Calculated properties

Task: estimate the r2SCAN result for Ni3Pt (space group P6_3/mmc, No. 194).
Answer: atomic volume 11.9 Å3/atom

Q: What does r2SCAN give for NaHf2N3 (space group I4/mmm)?
A: The atomic volume is 14.9 Å3/atom.

Q: What does r2SCAN give for BaIr3O6 (space group Cmcm, No. 63)?
A: The atomic volume is 15.3 Å3/atom.

Q: What does r2SCAN give for Cu2NiGe (space group Pmmn, No. 59)?
A: The atomic volume is 11.8 Å3/atom.

Q: What does r2SCAN give for LiScSiO4 (space group Pnma)?
A: The atomic volume is 10.7 Å3/atom.
When it is measured, the volume is 10.70 Å³/atom (diffraction).

Q: What does r2SCAN give for NbMoNi6 (space group P-6m2, No. 187)?
A: The atomic volume is 11.8 Å3/atom.

Q: What does r2SCAN give for Se4S (space group C2, No. 5)?
A: The atomic volume is 28.9 Å3/atom.

Task: estimate the r2SCAN result for hexagonal Laves phase FeBe2.
Answer: atomic volume 8.6 Å3/atom
As measured, FeBe2 (P63/mmc) has a volume of 8.84 Å³/atom (diffraction).

Task: estimate the r2SCAN+rVV10 result for Sr3Th2Sn2As6 (space group R-3m, No. 166).
Answer: atomic volume 28.6 Å3/atom

Q: What does r2SCAN give for Ti2HgO (space group P-3m1, No. 164)?
A: The atomic volume is 14.3 Å3/atom.

Q: What does r2SCAN give for KCd2AlO4 (space group I-42m)?
A: The atomic volume is 14.4 Å3/atom.

Task: estimate the r2SCAN+rVV10 result for Ti2CBi2 (space group P-3m1, No. 164).
Answer: atomic volume 19.7 Å3/atom

Task: estimate the r2SCAN result for CuSe (space group P63mc).
Answer: atomic volume 20.1 Å3/atom
In experiments on CuSe (P63/mmc), the volume is 19.31 Å³/atom (diffraction).

Q: What does r2SCAN give for Na2Th8(CN2)5N8 (space group I4/mmm)?
A: The atomic volume is 16.4 Å3/atom.

Task: estimate the r2SCAN+rVV10 result for SrSc2Sn2Se (space group Pmmn).
Answer: atomic volume 25.5 Å3/atom

Q: What does r2SCAN give for Pb4HfTi3O12 (space group I4mm, No. 107)?
A: The atomic volume is 13.3 Å3/atom.

Q: What does r2SCAN give for RbBS2 (space group R-3c, No. 167)?
A: The atomic volume is 27.6 Å3/atom.
In experiments on it, the volume is 26.48 Å³/atom (diffraction).

Q: What does HSE06 give for LiCuHgSiS4 (space group I-4)?
A: The atomic volume is 20.0 Å3/atom.

Q: What does r2SCAN give for Gd2Zr2O7 (space group Amm2, No. 38)?
A: The atomic volume is 13.3 Å3/atom.

Q: What does PBEsol give for Zn3Ga6SnGe2As3P9 (space group Cm)?
A: The atomic volume is 20.9 Å3/atom.

Q: What does r2SCAN+rVV10 give for Ta3S2 (space group Aem2, No. 39)?
A: The atomic volume is 18.1 Å3/atom.
When it is measured, the volume is 18.05 Å³/atom (diffraction).

Task: estimate the r2SCAN result for Zr2Pb (space group P6_3/mmc, No. 194).
Answer: atomic volume 22.9 Å3/atom

Q: What does r2SCAN give for Ti2AgGa2Al3 (space group Pmmm, No. 47)?
A: The atomic volume is 15.6 Å3/atom.

Q: What does rev-vdW-DF2 give for NH4Mo5S10·2NH3 (space group Pm, No. 6)?
A: The atomic volume is 14.6 Å3/atom.

Task: estimate the r2SCAN result for Mg2Ir2Al (space group I4/mmm, No. 139).
Answer: atomic volume 15.4 Å3/atom

Q: What does r2SCAN give for Y3IrTe2 (space group P-3m1, No. 164)?
A: The atomic volume is 28.0 Å3/atom.

Task: estimate the r2SCAN result for BaThCuZnSi2 (space group P2_1/m, No. 11).
Answer: atomic volume 23.2 Å3/atom

Task: estimate the rev-vdW-DF2 result for Co2ZnGa4Ge (space group P-1, No. 2).
Answer: atomic volume 15.5 Å3/atom

Q: What does r2SCAN give for LaAl3C3 (space group P-6m2, No. 187)?
A: The atomic volume is 13.3 Å3/atom.

Q: What does r2SCAN+rVV10 give for Ba5Bi3 (space group P6_3/mcm, No. 193) (spin polarisation off)?
A: The atomic volume is 44.4 Å3/atom.

Task: estimate the r2SCAN result for Tl2Sr3Mn4O12 (space group C2/m, No. 12).
Answer: atomic volume 14.0 Å3/atom

Q: What does r2SCAN give for Nd2ThPt2 (space group Pnnm, No. 58)?
A: The atomic volume is 27.3 Å3/atom.